Within r²SCAN, monoclinic Sc2InGaN4 in C2/m, No. 12 is found to have a cell length a of 10.33 angstrom, a lattice constant b of 3.187 angstrom, a length of lattice vector c of 5.538 angstrom, a mass per unit volume of 6.118 g cm⁻³, an average nearest-neighbour interatomic distance of 2.200 angstrom and a β angle of the conventional unit cell of 100.2 degrees. C15 NbCo2 in Fd-3m (+1% uniaxial strain along [111]) was studied in r²SCAN, where its cell length a equals 6.685 angstrom, its mass per unit volume equals 9.373 g cm⁻³, its average nearest-neighbour interatomic distance equals 2.493 angstrom, its minimum distance from Nb to its nearest neighbors equals 2.762 angstrom, its longest Nb bond length in the first coordination shell equals 2.907 angstrom and its average transverse strain equals -0.258 %. As measured, unstrained NbCo2 (C15, Fd-3m) has a = 6.773 Å (298 K). orthorhombic Cd4SeTe3 in Amm2, No. 38 was studied in r²SCAN, where its cell length a equals 4.566 angstrom, its lattice constant b equals 9.130 angstrom, its length of lattice vector c equals 12.89 angstrom, its mass per unit volume equals 5.633 g cm⁻³ and its average nearest-neighbour interatomic distance equals 2.751 angstrom. tetragonal CuZn2AlSe4 in I-42m, No. 121 was studied in r²SCAN, where its cell length a equals 5.630 angstrom, its length of lattice vector c equals 11.19 angstrom, its mass per unit volume equals 5.029 g cm⁻³ and its average nearest-neighbour interatomic distance equals 2.418 angstrom. Cd2MnI5Cl in Cm (-1.5% uniaxial strain along [100]) was studied in r2SCAN+rVV10, where its cell length a equals 7.028 angstrom, its lattice constant b equals 12.56 angstrom, its length of lattice vector c equals 6.843 angstrom, its mass per unit volume equals 5.224 g cm⁻³, its average nearest-neighbour interatomic distance equals 2.790 angstrom and its minimum distance from Cd to its nearest neighbors equals 2.759 angstrom. orthorhombic NiCuC4N4 in Cmcm, No. 63 was studied in r2SCAN+D3(BJ), where its cell length a equals 9.809 angstrom, its lattice constant b equals 9.859 angstrom, its mass per unit volume equals 2.573 g cm⁻³, its average nearest-neighbour interatomic distance equals 1.300 angstrom and its Cu–neighbour distance averaged over the 4 closest atoms equals 1.929 angstrom. Within r²SCAN, tetragonal MgHf2Rh in P4mm, No. 99 (under an applied pressure of 6 GPa) is found to have a cell length a of 3.173 angstrom, a length of lattice vector c of 7.189 angstrom, a mass per unit volume of 11.11 g cm⁻³, an average nearest-neighbour interatomic distance of 2.786 angstrom and a mean radius of the first coordination shell around the hafnium site of 3.072 angstrom. Within r²SCAN, Li2InGaSe4 in I-4 (at 1.5 GPa) is found to have a cell length a of 5.842 angstrom, a length of lattice vector c of 11.21 angstrom, a mass per unit volume of 4.466 g cm⁻³, an average nearest-neighbour interatomic distance of 2.449 angstrom, a minimum distance from In to its nearest neighbors of 2.581 angstrom and a longest In bond length in the first coordination shell of 2.581 angstrom. Al4P3Sb in Amm2 (-1% uniaxial strain along [100]) was studied in GGA-PBEsol, where its cell length a equals 3.942 angstrom, its lattice constant b equals 7.983 angstrom, its length of lattice vector c equals 11.33 angstrom, its mass per unit volume equals 3.005 g cm⁻³, its average nearest-neighbour interatomic distance equals 2.402 angstrom and its minimum distance from Sb to its nearest neighbors equals 2.551 angstrom. FeB-type TiSi ((100) biaxial strain, ε = -0.8%) was studied in r²SCAN, where its cell length a equals 6.548 angstrom, its lattice constant b equals 3.606 angstrom, its length of lattice vector c equals 4.948 angstrom, its mass per unit volume equals 4.319 g cm⁻³, its average nearest-neighbour interatomic distance equals 2.462 angstrom and its minimum distance from Si to its nearest neighbors equals 2.378 angstrom. In the lab, TiSi (Pnma) shows a = 6.55, b = 3.64, c = 4.99 Å (published cell of synthetic TiSi, on the paper's own axes). In the lab, unstrained TiSi (orthorhombic, Pnma) shows a density of 4.34 g/cm³ (printed as specific gravity). tetragonal RuPt in P4/nmm, No. 129 was studied in GGA-PBEsol, where its cell length a equals 2.700 angstrom, its length of lattice vector c equals 7.777 angstrom, its mass per unit volume equals 17.36 g cm⁻³ and its average nearest-neighbour interatomic distance equals 2.643 angstrom. Within r²SCAN, tetragonal CaTi2Ir2 in I4/mmm, No. 139 (under an applied pressure of 2.5 GPa) is found to have a cell length a of 4.199 angstrom, a length of lattice vector c of 10.80 angstrom, a mass per unit volume of 9.074 g cm⁻³, an average nearest-neighbour interatomic distance of 2.670 angstrom, a minimum distance from Ti to its nearest neighbors of 2.528 angstrom and a longest Ti bond length in the first coordination shell of 2.528 angstrom. CsGaS2-mC16 was studied in r²SCAN, where its cell length a equals 7.505 angstrom, its lattice constant b equals 12.34 angstrom, its length of lattice vector c equals 5.925 angstrom, its mass per unit volume equals 3.507 g cm⁻³, its average nearest-neighbour interatomic distance equals 2.638 angstrom and its β angle of the conventional unit cell equals 112.9 degrees. In experiments on it, a = 7.432, b = 12.22, c = 5.911 Å (powder, X-ray diffraction, on the paper's own axes). periclase (MgO) was studied in HSE, where its cell length a equals 4.201 angstrom, its mass per unit volume equals 3.610 g cm⁻³, its average nearest-neighbour interatomic distance equals 2.101 angstrom and its Mg–neighbour distance averaged over the 6 closest atoms equals 2.101 angstrom. In the lab, it shows a = 4.212 Å (fcc, 298 K) and a density of 3.6 g/cm³ (periclase, specific gravity). Within r²SCAN, orthorhombic BAl4SbAs4 in Imm2, No. 44 (under an applied pressure of 6 GPa) is found to have a cell length a of 3.854 angstrom, a lattice constant b of 19.31 angstrom, a length of lattice vector c of 5.528 angstrom, a mass per unit volume of 4.362 g cm⁻³, an average nearest-neighbour interatomic distance of 2.288 angstrom and an avg. NN distance at the B site (4 neighbors) of 2.186 angstrom. Within r²SCAN, Na3Ag2AuF6 in C2/m (-1.6% biaxial strain in the (001) plane) is found to have a cell length a of 5.527 angstrom, a lattice constant b of 9.554 angstrom, a length of lattice vector c of 6.858 angstrom, a mass per unit volume of 5.663 g cm⁻³, an average nearest-neighbour interatomic distance of 2.089 angstrom and a minimum distance from Ag to its nearest neighbors of 2.076 angstrom. rhombohedral Li2MgZnH6 in R3, No. 146 was studied in r²SCAN, where its cell length a equals 4.850 angstrom, its length of lattice vector c equals 13.04 angstrom, its mass per unit volume equals 2.056 g cm⁻³, its average nearest-neighbour interatomic distance equals 1.853 angstrom, its minimum distance from Li to its nearest neighbors equals 1.904 angstrom and its longest Li bond length in the first coordination shell equals 2.065 angstrom. orthorhombic In4PAsSb2 in Pmm2, No. 25 (under an applied pressure of 6 GPa) was studied in r²SCAN, where its cell length a equals 4.317 angstrom, its lattice constant b equals 4.317 angstrom, its length of lattice vector c equals 12.11 angstrom, its mass per unit volume equals 5.949 g cm⁻³, its average nearest-neighbour interatomic distance equals 2.615 angstrom and its minimum distance from In to its nearest neighbors equals 2.532 angstrom. Within r²SCAN, SnGe in P-6m2 is found to have a cell length a of 4.316 angstrom, a length of lattice vector c of 7.139 angstrom, a mass per unit volume of 5.517 g cm⁻³, an average nearest-neighbour interatomic distance of 2.566 angstrom, a minimum distance from Ge to its nearest neighbors of 2.481 angstrom and a longest Ge bond length in the first coordination shell of 2.651 angstrom. Within r2SCAN+D3(BJ), HfSSe in P3m1 is found to have a cell length a of 3.690 angstrom, a length of lattice vector c of 18.14 angstrom, a mass per unit volume of 6.745 g cm⁻³ and an average nearest-neighbour interatomic distance of 2.597 angstrom. tetragonal Zr2Ti2GeSi in P4mm, No. 99 was studied in r²SCAN, where its cell length a equals 3.812 angstrom, its length of lattice vector c equals 7.378 angstrom, its mass per unit volume equals 5.867 g cm⁻³, its average nearest-neighbour interatomic distance equals 2.720 angstrom, its minimum distance from Ti to its nearest neighbors equals 2.673 angstrom and its longest Ti bond length in the first coordination shell equals 2.717 angstrom. orthorhombic LaAuZn2In in F222, No. 22 was studied in GGA-PBEsol (remark: doubtful: the k-mesh, or the interpolation on it, may be too coarse), where its cell length a equals 6.131 angstrom and its lattice constant b equals 6.152 angstrom. Within HSE, monoclinic Cd3In2GaP3Se3 in Cm, No. 8 ((010) biaxial strain, ε = +1.6%) is found to have a cell length a of 7.323 angstrom, a lattice constant b of 12.35 angstrom, a length of lattice vector c of 7.485 angstrom, a mass per unit volume of 5.016 g cm⁻³, an average nearest-neighbour interatomic distance of 2.527 angstrom and a minimum distance from P to its nearest neighbors of 2.398 angstrom. hexagonal SrTe in P6_3/mmc, No. 194 (under an applied pressure of 1.5 GPa) was studied in r²SCAN, where its cell length a equals 4.595 angstrom, its length of lattice vector c equals 8.019 angstrom, its mass per unit volume equals 4.874 g cm⁻³ and its average nearest-neighbour interatomic distance equals 3.325 angstrom. Experiment gives SrTe (rock-salt, Fm-3m) at ambient pressure a density of 4.83 g/cm³.